First-principles data

- MoTa7Nb [No. 44]: r2SCAN density ρ 15.15 g/cm^3, mean distance to the closest neighbouring atom 2.808 Å, cell length a 3.270 Å, b 9.878 Å, unit cell dimension c 9.876 Å, average distance d_avg from Mo to the 8 nearest atoms 2.797 Å
- Pd4NiIr4 [No. 44]: r2SCAN density ρ 16.42 g/cm^3, mean distance to the closest neighbouring atom 2.650 Å, cell length a 3.829 Å, b 8.101 Å, unit cell dimension c 8.171 Å, average distance d_avg from Ni to the 12 nearest atoms 2.692 Å
- La4PS3 [I4/mmm]: r2SCAN density ρ 5.426 g/cm^3, mean distance to the closest neighbouring atom 2.954 Å, cell length a 5.934 Å, unit cell dimension c 11.87 Å, average distance d_avg from S to the 6 nearest atoms 2.971 Å
- Cs2Cu2Cd2Se3S [Cm]: r2SCAN density ρ 5.011 g/cm^3, mean distance to the closest neighbouring atom 2.573 Å, cell length a 14.61 Å, b 6.663 Å, unit cell dimension c 6.036 Å, lattice angle β of the conventional cell 90.09 °
- Cd8S6TeSe [Pm]: HSE06 density ρ 4.976 g/cm^3, mean distance to the closest neighbouring atom 2.571 Å, cell length a 7.347 Å, b 4.244 Å, unit cell dimension c 14.11 Å, lattice angle β of the conventional cell 100.0 °
- Mn2Co8Al3In3 [Pm]: r2SCAN density ρ 8.101 g/cm^3, mean distance to the closest neighbouring atom 2.468 Å, cell length a 7.218 Å, b 4.149 Å, unit cell dimension c 7.308 Å, lattice angle β of the conventional cell 109.5 °
- SnAuPd5Cu [No. 38]: r2SCAN density ρ 12.23 g/cm^3, mean distance to the closest neighbouring atom 2.714 Å, cell length a 4.589 Å, b 5.705 Å, unit cell dimension c 9.454 Å, average distance d_avg from Cu to the 12 nearest atoms 2.799 Å
- RhNiCo2W2 [No. 5]: r2SCAN density ρ 14.16 g/cm^3, mean distance to the closest neighbouring atom 2.572 Å, cell length a 4.483 Å, b 7.923 Å, unit cell dimension c 4.478 Å, lattice angle β of the conventional cell 107.4 °
- MoCr5ZrP4 [No. 38]: PBEsol density ρ 6.816 g/cm^3, mean distance to the closest neighbouring atom 2.337 Å, cell length a 3.208 Å, b 7.123 Å, unit cell dimension c 12.18 Å, average distance d_avg from Cr to the 4 nearest atoms 2.329 Å
- Mn2CsFrBr6 [No. 187]: PBEsol (remark: not the ground state) density ρ 4.929 g/cm^3, mean distance to the closest neighbouring atom 2.881 Å, cell length a 7.577 Å, unit cell dimension c 6.404 Å, average distance d_avg from Fr to the 12 nearest atoms 3.854 Å, average distance d_avg from Cs to the 12 nearest atoms 3.853 Å
- Al3NiCo [No. 156]: r2SCAN density ρ 4.922 g/cm^3, mean distance to the closest neighbouring atom 2.409 Å, average distance d_avg from Co to the 11 nearest atoms 2.516 Å, average distance d_avg from Ni to the 11 nearest atoms 2.528 Å
- AgAsSe [No. 62]: r2SCAN density ρ 5.661 g/cm^3, mean distance to the closest neighbouring atom 2.439 Å, cell length a 12.38 Å, b 4.012 Å, unit cell dimension c 6.180 Å, average distance d_avg from As to the 4 nearest atoms 2.519 Å
- B5P2AsBi2 [No. 1]: HSE06 density ρ 6.795 g/cm^3, mean distance to the closest neighbouring atom 2.047 Å, cell length a 4.928 Å, b 5.987 Å, unit cell dimension c 6.057 Å, average distance d_avg from Bi to the 4 nearest atoms 2.323 Å
- In2Zn5TeSe7 [No. 8]: HSE06 density ρ 5.304 g/cm^3, mean distance to the closest neighbouring atom 2.483 Å, cell length a 14.11 Å, b 8.189 Å, unit cell dimension c 8.156 Å, lattice angle β of the conventional cell 124.7 °
- Mo3VN4 [No. 187]: r2SCAN density ρ 8.419 g/cm^3, mean distance to the closest neighbouring atom 2.140 Å, cell length a 5.676 Å, unit cell dimension c 2.791 Å, average distance d_avg from Mo to the 6 nearest atoms 2.164 Å, average distance d_avg from V to the 6 nearest atoms 2.117 Å
- Ga4In3AlP6Sb2 [No. 6]: r2SCAN density ρ 4.598 g/cm^3, mean distance to the closest neighbouring atom 2.455 Å, cell length a 7.096 Å, b 4.096 Å, unit cell dimension c 13.62 Å, lattice angle β of the conventional cell 99.98 °
- tetragonal Ru2Si3 [P-4c2]: r2SCAN density ρ 6.911 g/cm^3, mean distance to the closest neighbouring atom 2.328 Å, cell length a 5.573 Å, unit cell dimension c 8.863 Å, average distance d_avg from Si to the 2 nearest atoms 2.346 Å; vs measured: density 6.96 g/cm³ (tetragonal, 300 K), a = 5.526, c = 8.823 Å (diffraction)
- Sn5Sc3 [No. 189]: r2SCAN density ρ 6.235 g/cm^3, mean distance to the closest neighbouring atom 3.106 Å, cell length a 8.217 Å, unit cell dimension c 3.317 Å, average distance d_avg from Sn to the 2 nearest atoms 3.130 Å
- Co2Fe7WVTi [No. 8]: PBEsol density ρ 9.902 g/cm^3, mean distance to the closest neighbouring atom 2.442 Å, cell length a 8.677 Å, b 5.022 Å, unit cell dimension c 6.749 Å, lattice angle β of the conventional cell 115.5 °
- BiAgPd3Ni3 [No. 38]: r2SCAN density ρ 11.45 g/cm^3, mean distance to the closest neighbouring atom 2.671 Å, cell length a 3.919 Å, b 7.870 Å, unit cell dimension c 7.637 Å, average distance d_avg from Pd to the 12 nearest atoms 2.759 Å
- Na2Co2Ca3BaN2 [No. 69]: r2SCAN density ρ 3.595 g/cm^3, mean distance to the closest neighbouring atom 2.432 Å, cell length a 7.162 Å, b 10.56 Å, unit cell dimension c 10.97 Å, average distance d_avg from Ba to the 2 nearest atoms 2.832 Å
- Fe3Ni5 [Cmmm]: PBEsol density ρ 8.956 g/cm^3, mean distance to the closest neighbouring atom 2.463 Å, cell length a 6.995 Å, b 7.022 Å, unit cell dimension c 3.481 Å, average distance d_avg from Ni to the 12 nearest atoms 2.472 Å
- NbBC [No. 187]: r2SCAN density ρ 6.918 g/cm^3, mean distance to the closest neighbouring atom 1.859 Å, cell length a 2.865 Å, unit cell dimension c 15.63 Å, average distance d_avg from B to the 3 nearest atoms 1.684 Å, average distance d_avg from C to the 3 nearest atoms 1.684 Å
- Cs2RbCrF6 [Fm-3m]: HSE06 density ρ 4.344 g/cm^3, mean distance to the closest neighbouring atom 2.272 Å, cell length a 9.248 Å, average distance d_avg from Rb to the 6 nearest atoms 2.705 Å, average distance d_avg from Cs to the 6 nearest atoms 3.293 Å
- Ta2Nb2W5 [Immm]: r2SCAN density ρ 16.21 g/cm^3, mean distance to the closest neighbouring atom 2.758 Å, cell length a 3.211 Å, b 9.671 Å, unit cell dimension c 9.676 Å, average distance d_avg from Nb to the 14 nearest atoms 2.987 Å
- TaNb2Ag6 [R-3m]: r2SCAN density ρ 10.94 g/cm^3, mean distance to the closest neighbouring atom 2.693 Å, cell length a 8.111 Å, unit cell dimension c 8.103 Å, average distance d_avg from Nb to the 14 nearest atoms 2.976 Å, average distance d_avg from Ta to the 14 nearest atoms 2.977 Å
- In3RhIr2Ti2Zr [No. 38]: r2SCAN density ρ 10.71 g/cm^3, mean distance to the closest neighbouring atom 2.697 Å, cell length a 3.128 Å, b 13.44 Å, unit cell dimension c 7.513 Å, average distance d_avg from Zr to the 13 nearest atoms 3.011 Å
- Hg3Cd5O8 [No. 1]: r²SCAN+D3(BJ) density ρ 9.567 g/cm^3, mean distance to the closest neighbouring atom 2.152 Å, cell length a 6.017 Å, b 6.057 Å, unit cell dimension c 6.686 Å, average distance d_avg from Hg to the 2 nearest atoms 2.093 Å
- Zn3Ba4F14 [No. 189]: r2SCAN density ρ 5.207 g/cm^3, mean distance to the closest neighbouring atom 2.189 Å, cell length a 7.078 Å, unit cell dimension c 7.435 Å, average distance d_avg from Ba to the 9 nearest atoms 2.721 Å
- Ba2HfZrF12 [C222]: HSE06 density ρ 5.343 g/cm^3, cell length a 7.628 Å, b 11.37 Å, unit cell dimension c 5.535 Å, average distance d_avg from Zr to the 8 nearest atoms 2.133 Å, average distance d_avg from Hf to the 8 nearest atoms 2.113 Å
- PdCo3V12 [No. 202]: r2SCAN density ρ 7.325 g/cm^3, mean distance to the closest neighbouring atom 2.383 Å, cell length a 9.326 Å, average distance d_avg from Co to the 12 nearest atoms 2.590 Å, average distance d_avg from Pd to the 12 nearest atoms 2.657 Å
- Sr2SbAsO6 [No. 12]: HSE06 density ρ 5.865 g/cm^3, mean distance to the closest neighbouring atom 2.110 Å, cell length a 9.888 Å, b 5.710 Å, unit cell dimension c 5.760 Å, lattice angle β of the conventional cell 125.4 °